According to PBE, aluminum nitride (No. 216) (+0.8% [111] uniaxial strain) has an atomic volume of 11 Å^3/atom. Experimentally, unstrained AlN (P63mc) has a volume of 10.43 Å³/atom (diffraction).

According to PBE+D3(BJ), NbWS₂Se₂ (No. 187) (at a pressure of 1.5 GPa) has an atomic volume of 19 Å^3/atom.

According to PW91, LaScO3 (P3m1) has an atomic volume of 14 Å^3/atom. When LaScO3 (Pnma) is measured, the volume is 13.31 Å³/atom (diffraction).

According to PBEsol, TiCo6Ge6 (P6/mmm) has an atomic volume of 13 Å^3/atom.

At the PBE level, BaPbTi₂O₆ (barium lead titanium oxide) (No. 107) ((110) plane strained biaxially by -1%) shows an atomic volume of 14 Å^3/atom.

At the PBEsol level, ordered Ta₀.₅Nb₀.₅Co₂ (No. 216) shows an atomic volume of 12 Å^3/atom.

At the PBE level, NbZrCrN₃ (niobium zirconium chromium nitride) (No. 107) ((001) plane strained biaxially by +1%) shows an atomic volume of 11 Å^3/atom.

According to LDA, titanium dioxide (No. 137) has an atomic volume of 9 Å^3/atom. As measured, TiO2 (P42/mnm) has a volume of 10.40 Å³/atom (diffraction).

According to SevenNet-l3i5 (machine-learned potential), molybdenum phosphide (No. 194) ((0001) plane strained biaxially by +1%) has an atomic volume of 15 Å^3/atom. In experiments on unstrained MoP (P-6m2), the volume is 14.35 Å³/atom (diffraction).

At the PBEsol level, TiCu intermetallic (No. 187) shows an atomic volume of 14 Å^3/atom. In the lab, TiCu (P4/mmm) shows a volume of 14.08 Å³/atom (diffraction).

According to PBEsol, PbHfO₂S (No. 123) (at a pressure of 7.5 GPa) has an atomic volume of 16 Å^3/atom.

At the PBEsol level, Ga₂AlAs₃ (gallium aluminum arsenide) (No. 156) shows an atomic volume of 23 Å^3/atom.

At the PBE+D3(BJ) level, LaAgSeTe (No. 160) (at a pressure of 1 GPa) (remark: doubtful: the cells may differ in a second way, such as a distortion that only some of them made, so their differences needn't come from the stated change) shows an atomic volume of 27 Å^3/atom.

At the SevenNet-0 (machine-learned potential) level, MgCNi₃ (No. 221) ((001) plane strained biaxially by -0.8%) shows an atomic volume of 11 Å^3/atom.

At the PBE level, V2Se8I (I422) (-0.75% uniaxial strain along [110]) shows an atomic volume of 27 Å^3/atom.

According to r²SCAN, Sr₂BiTaO₆ (strontium bismuth tantalum oxide) (No. 25) has an atomic volume of 17 Å^3/atom.

At the SevenNet-l3i5 (machine-learned potential) level, niobium nitride (No. 186) shows an atomic volume of 13 Å^3/atom. In experiments on NbN (Fm-3m), the volume is 10.50 Å³/atom (diffraction).

According to revPBE, bcc niobium has an atomic volume of 18 Å^3/atom. Measurements on it find a volume of 18.56 Å³/atom (diffraction).

According to PET-OMAD-S+D3(BJ) (machine-learned potential), ordered MoS₀.₅SeTe₀.₅ (No. 156) has an atomic volume of 19 Å^3/atom.

At the MACE-MPA-0 (machine-learned potential) level, In₃As₂Sb (No. 119) shows an atomic volume of 32 Å^3/atom.

According to PET-OMat-S (machine-learned potential), GaAlNAs (No. 25) ((001) plane strained biaxially by +0.75%) has an atomic volume of 17 Å^3/atom.

According to RPBE, NbGe₂Sb (No. 160) has an atomic volume of 22 Å^3/atom.

At the PBE level, Hf3CN2 (C2/m) shows an atomic volume of 12 Å^3/atom.

At the PBEsol level, K₃Re₂OBr₁₀ (No. 139) (-2% [001] uniaxial strain) shows an atomic volume of 30 Å^3/atom.

At the PBEsol level, Ir₂NiGe₂Si (No. 156) shows an atomic volume of 14 Å^3/atom.

At the PBE+D3(BJ) level, InB₃N₃As (No. 25) shows an atomic volume of 19 Å^3/atom.

According to GFN1-xTB (tight binding), ordered Sn₀.₁₂₅Ge₀.₈₇₅ (No. 38) (+1% [100] uniaxial strain) has an atomic volume of 25 Å^3/atom.

According to PBEsol, ScInN2 (R-3m) (+0.5% biaxial strain in the (0001) plane) has an atomic volume of 12 Å^3/atom.

According to Stillinger-Weber (force field), wurtzite CdS (P63mc) has an atomic volume of 25 Å^3/atom. As measured, it has a volume of 25.12 Å³/atom (diffraction).

At the TPSS level, Sn2SSe (R-3m) shows an atomic volume of 26 Å^3/atom.

According to PBE, Ta2Si (Fm-3m) has an atomic volume of 18 Å^3/atom.

According to PBEsol, PdCoOSe (R3m) has an atomic volume of 14 Å^3/atom.